| Formula | Symmetry | System | Functional | Remark | Average volume per atom [Å3/atom] | experiment |
|---|---|---|---|---|---|---|
| Fe2CoNi | I-4m2 | uniaxial strain ε = -1.2% along [110] | PET-OMat-S (machine-learned potential) | - | 11.2 | - |
| LaTaO4 | P-4m2 | - | LDA | - | 12.0 | LaTaO4 (Cmc21): volume 13.63 Å³/atom (diffraction) |
| Mn3Co2Ni | P4/mmm | (001) biaxial strain, ε = +1.6% | MEAM (force field) | - | 11.5 | - |
| MgZnSiO4 | C2/m | uniaxial strain ε = -1% along [010] | rigid-ion Morse (force field) | - | 10.5 | - |
| GeSi3O8 | P321 | P321-type order, 12% pairs of dissimilar atoms | SevenNet-l3i5 (machine-learned potential) | - | 16.8 | - |
| HfTiO4 | Pc | uniaxial strain ε = +1.5% along [001] | PET-OMat-S (machine-learned potential) | - | 11.1 | - |
| Rb2Mn2O3 | I213 | - | PBE+U | - | 24.0 | - |
| Co | I4/mmm | - | PBEsol | - | 10.5 | Co (Fm-3m): volume 11.17 Å³/atom (diffraction) |
| Cd2Zn4S3Te3 | Cm | - | Stillinger-Weber (force field) | - | 25.5 | - |
| CuAlCr4S8 | F-43m | +1% uniaxial strain along [111] | PBE | - | 17.7 | - |
| α-cristobalite SiO2 | P41212 | - | PBE | - | 15.4 | volume 14.40 Å³/atom (338 K, diffraction) |
| Y2ScNb | Pmm2 | - | PBE | - | 25.9 | - |
| W4CoNi | R-3m | under 3 GPa pressure | EAM (force field) | doubtful: it relaxed to a cell whose proportions differ from the given one's by over 8% | 16.7 | - |
| alpha-TeVO4 | - | uniaxial strain ε = +3% along [100] | PET-OMat-S (machine-learned potential) | - | 13.5 | unstrained TeVO4 (P21/c): volume 13.41 Å³/atom (diffraction) |
| MnAu2 | I4/mmm | at 15 GPa | PBE | - | 15.4 | - |
| Fe2CoPtNi4 | Pmm2 | uniaxial strain ε = +1.5% along [010] | PBEsol | - | 11.3 | - |
| InGa2As2Sb | Imm2 | - | PBE | - | 27.9 | - |
| Hf3ZrO8 | P-4m2 | - | PET-OMAD-S (machine-learned potential) | - | 10.9 | - |
| BaGeF6 | R-3m | - | TPSS | - | 14.2 | volume 13.63 Å³/atom (diffraction) |
| ScHS2 | Cmc21 | (010) biaxial strain, ε = +1% | PBE+D3(BJ) | - | 19.0 | - |
| CsCl-type RuAl | - | - | PBEsol | - | 13.2 | volume 13.39 Å³/atom (diffraction) |
| HfTi3O8 | C222 | (100) biaxial strain, ε = -3% | PBEsol | - | 11.7 | - |
| MgCdSSe | R3m | - | revPBE | - | 21.3 | - |
| ZrNiSi2 | Pmn21 | - | PBEsol | - | 14.1 | - |
| marcasite-type OsP2 | Pnnm | +0.8% uniaxial strain along [010] | r²SCAN | - | 14.9 | unstrained OsP2 (Pnnm): volume 14.45 Å³/atom (120 K, diffraction) |
| SnCrO3 | P21/m | - | PBE+U | - | 11.6 | - |
| Ti2Cl3I3 | Amm2 | - | rev-vdW-DF2 | - | 30.0 | - |
| Ba2SrZr3O9 | Cmmm | at 20 GPa | PET-MAD-S 1.6 (machine-learned potential) | - | 13.2 | - |
| Ge3SeTe2 | C2/m | under 4 GPa pressure | r²SCAN | - | 23.5 | - |
| SnGe3Se4 | C2/m | (001) biaxial strain, ε = -1% | PET-OMat-S (machine-learned potential) | - | 23.8 | - |
| Na2YTe2F | Cmmm | - | SevenNet-0 (machine-learned potential) | - | 29.3 | - |
| TlPbCrF6 | P-31c | - | PBE+U | - | 17.5 | - |